1. Co-Ag-Cu compound Co$_{2}$AgCu$_{2}$ [C2/m], -1% uniaxial strain parallel to [001]: DFT (PBEsol) V/N 12.1 Å³ per atom
2. Al$_{2}$AsSb [R3m]: DFT (PBEsol) formation energy -0.24 eV atom⁻¹
3. hafnium zirconium aluminum nitride HfZr$_{2}$AlN$_{4}$ [Pmm2]: SevenNet-l3i5 (machine-learned potential) lowest optical phonon frequency at Γ (imaginary shown as negative) -226.6 1/cm
4. Al$_{2}$SeS, nanosheet, under an in-plane biaxial strain of +6%: RPBE computed electronic band gap 1.74 eV
5. silver lead fluoride AgPbF$_{6}$ [P$\bar{1}$]: WC (remark: doubtful: it relaxed to a cell whose proportions differ from the given one's by over 8%) N(E) within ~0.2 eV of E$_{F}$ 0.630 states/eV per atom
6. h-BN [P6$_{3}$/mmc]: DFT (PBEsol) (remark: doubtful: it includes the strain energy of another functional's geometry) total-energy difference E − E_P$\bar{6}$m2 1.34 meV per atom
7. Y-In compound YIn$_{3}$ [Pm$\bar{3}$m], at the lattice parameters of YTl$_{3}$: SCAN N(E) within ~0.2 eV of E$_{F}$ 0.431 states/eV per atom
8. Pt-La-Zn compound Pt$_{2}$LaZn [P4/mmm]: PET-OMAD-S (machine-learned potential) V/N 18.6 Å³ per atom
9. SnSiO$_{4}$ [I$\bar{4}$]: HSE06@PBE computed direct band gap 5.171 eV
10. calcium manganese oxide Ca$_{2}$Mn$_{2}$O$_{5}$ [Pbam]: DFT (PBEsol) (remark: not the ground state) V/N 11.3 Å³ per atom
11. cadmium zinc oxide CdZnO$_{2}$ [P3m1]: DFT (PBEsol) lattice constant a 3.373 Å, c lattice constant 5.630 Å, density 6.279 g/cm3, nearest-neighbor distance averaged over all atoms 2.016 Å, minimum first-shell distance around Zn 1.938 Å, distance from Zn to its farthest first-shell neighbor 2.030 Å
12. cerium iridium silicide CeIrSi$_{3}$ [I4mm]: DFT (PBE) V/N 17.6 Å³ per atom
13. barium strontium manganese oxide BaSrMn$_{2}$O$_{6}$ [P$\bar{6}$m2], ferromagnetic configuration: DFT (r2SCAN) computed electronic band gap 1.20 eV
14. titanium tantalum palladium silicide Ti$_{2}$TaPd$_{3}$Si$_{3}$ [Amm2], shear strain of +4.5% between the [010] and [100] directions: DFT-LDA computed electronic band gap 0.00 eV
15. W$_{3}$MoGe$_{2}$Si$_{6}$ [C2/m]: SCAN N(E) within ~0.4 eV of E$_{F}$ 0.119 states/eV per atom
16. hafnium oxide HfO$_{2}$ [P4$_{2}$/nmc]: DFT (PBEsol) (remark: doubtful) ε$_{s}$ 61.4; vs experimental value: HfO2 (phase not stated): static permittivity 25 (gate dielectric)
17. Li-Cd-Bi compound LiCdBi [F$\bar{4}$3m]: DFT (r2SCAN) Voigt–Reuss–Hill shear modulus 20.08 GPa, isotropic Young's modulus in the Voigt–Reuss–Hill (VRH) scheme 51.01 GPa, C$_{11}$ 56.46 GPa, C$_{12}$ 27.29 GPa, C$_{44}$ 24.88 GPa, Poisson's ratio from the Hill-averaged bulk and shear moduli 0.270
18. InAlSb2 [P3m1], -1% uniaxial strain along [11-20]: DFT (PBEsol) (remark: without LO-TO splitting) ω$_{max}$(Γ) 306 1/cm
19. SiO$_{2}$ [Ima2], -0.75% uniaxial strain parallel to [100]: HSE06@PBE computed electronic band gap 7.43 eV; vs experimental value: unstrained SiO2 (phase not stated): band gap 9.0 eV (indirect)
20. Rh$_{6}$B$_{2}$Sn$_{5}$ [P$\bar{6}$2m], +1.6% strain along the [11$\bar{2}$0] axis, no transverse cell relaxation: DFT (PBEsol) nearest-neighbor distance averaged over all atoms 2.387 Å, minimum first-shell distance around Sn 2.665 Å, distance from Sn to its farthest first-shell neighbor 2.889 Å
21. PbSiAs2 [R3m]: PBE+D3(BJ) density of states at the Fermi energy 0.149 states/eV per atom, mean Fermi velocity ⟨v$_{F}$⟩ 4.476 10⁵ m/s
22. Ta$_{4}$Ru$_{2}$C$_{3}$N$_{3}$ [P$\bar{6}$2m], (10$\bar{1}$0) in-plane biaxial strain of +1.5%: DFT (PBEsol) E$_{strained}$ − E$_{unstrained}$ 10.10 meV per atom, mean in-plane stress σ$_{∥}$ (positive = tensile) 9.900 GPa
23. AlGa3O6 [Cm], -1% biaxial strain in the (010) plane: TPSS CBM effective mass 0.28 m_0
24. CaMgAsI [Pmm2], +1.5% (001) biaxial strain, out-of-plane dimension fixed: MACE-MPA-0 (machine-learned potential) E$_{strained}$ − E$_{unstrained}$ 3.078 meV per atom, mean in-plane stress σ$_{∥}$ (positive = tensile) 0.871 GPa
25. hafnium zirconium oxide HfZrO$_{4}$ [C2/m], +1% (010) biaxial strain, out-of-plane dimension fixed: MACE-MPA-0 (machine-learned potential) E$_{strained}$ − E$_{unstrained}$ 3.629 meV per atom, mean in-plane stress σ$_{∥}$ (positive = tensile) 5.081 GPa
26. tungsten titanium ruthenium oxide W$_{2}$TiRuO$_{8}$ [Pm], (001) in-plane biaxial strain of +1.5%: DFT (PBE) distance from W to its farthest first-shell neighbor 2.086 Å, ε$_{zz}$ (z normal to the (001) plane) -1.750 %
27. barium calcium manganese oxide BaCaMn$_{2}$O$_{6}$ [P4/mmm]: PET-OMat-S (machine-learned potential) (remark: not the ground state) V/N 11.9 Å³ per atom
28. cadmium mercury sulfide Cd$_{2}$Hg$_{5}$S$_{7}$ [R3m]: Stillinger-Weber (force field) bulk modulus B 66 GPa
29. lithium nickel hydride Li$_{2}$NiH$_{4}$ [I4/mmm], at the lattice parameters of Li$_{2}$PdH$_{4}$: DFT (PBEsol) CBM effective mass 0.43 m_0
30. V [Im$\bar{3}$m]: DFT (PBEsol) V/N 12.9 Å³ per atom; vs experimental value: volume 13.82 Å³/atom (diffraction)
31. hexagonal WO3 [P6/mmm], +3% uniaxial strain along [1-100]: RPBE (remark: doubtful) harmonic average of the effective mass of holes over crystal directions 1.871 m_0
32. K$_{3}$SbS$_{4}$ [I$\bar{4}$3m]: PBE+D4 V/N 28.5 Å³ per atom; vs experimental value: K3SbS4 (Cmc21): volume 29.12 Å³/atom (diffraction)